DFT results

HfZrN2 (R-3m) | vdW-DF2 | electronic DOS in a window of about ±0.2 eV centered on the Fermi energy: 0.319 states/eV per atom | ⟨v_F⟩: 8.166 10⁵ m/s
CoSrZn3 (Pm-3m, no. 221), at 15 GPa | PBEsol+U+SOC | electronic DOS in a window of about ±0.2 eV centered on the Fermi energy: 0.410 states/eV per atom
Cs2Lu2Bi2S (I4/mmm), +1.6% uniaxial strain along [100] | DFT-r2SCAN | electronic DOS in a window of about ±0.2 eV centered on the Fermi energy: 0.242 states/eV per atom | strain energy: 2.121 meV per atom | uniaxial stress (+ tensile, − compressive): 1.228 GPa
N4NbTa3 (Imm2, no. 44) | DFT (LDA) | electronic DOS in a window of about ±0.2 eV centered on the Fermi energy: 0.053 states/eV per atom
AlLaZn (P63mc, no. 186) | DFT-PBEsol | electronic DOS in a window of about ±0.2 eV centered on the Fermi energy: 0.269 states/eV per atom
CdHgSe2 (P4/mmm, no. 123), lattice fixed to that of CdHgS2 | DFT (LDA) | electronic DOS in a window of about ±0.2 eV centered on the Fermi energy: 0.282 states/eV per atom | ⟨v_F⟩: 7.939 10⁵ m/s | Voigt–Reuss–Hill shear modulus: 42.88 GPa | Young's modulus (Voigt–Reuss–Hill average): 117.2 GPa | C11: 202.1 GPa | C12: 156.2 GPa
Al3CuPtRh (Pmm2, no. 25) | optB88-vdW | electronic DOS in a window of about ±0.2 eV centered on the Fermi energy: 0.504 states/eV per atom
AlNTi2 MAX phase, +0.8% axial strain in the [0001] direction | DFT (LDA) | electronic DOS in a window of about ±0.2 eV centered on the Fermi energy: 0.465 states/eV per atom
AlB2Fe2 MAB phase, +1.2% axial strain in the [100] direction | SCAN | electronic DOS in a window of about ±0.2 eV centered on the Fermi energy: 0.158 states/eV per atom | spin polarization near the Fermi level: 49.38 % | maximum spin magnetic moment on a single atom: 1.597 Bohr magnetons [observed: unstrained AlB2Fe2 (orthorhombic AlB2Fe2 type, Cmmm): ordered moment 1.4 μB (for Fe, neutron powder diffraction)]
Se2Zr (R-3m, no. 166), lattice fixed to that of TiSe2 | r2SCAN+D3(BJ) | electronic DOS in a window of about ±0.2 eV centered on the Fermi energy: 0.149 states/eV per atom | ⟨v_F⟩: 4.851 10⁵ m/s
CGe4Sn (Cm, no. 8), -0.5% axial strain in the [001] direction | MS0 | electronic DOS in a window of about ±0.2 eV centered on the Fermi energy: 0.090 states/eV per atom
NiScW (Imma, no. 74) | DFT-r2SCAN | electronic DOS in a window of about ±0.2 eV centered on the Fermi energy: 0.905 states/eV per atom | spin polarization near the Fermi level: 17.39 % | maximum spin magnetic moment on a single atom: 0.399 Bohr magnetons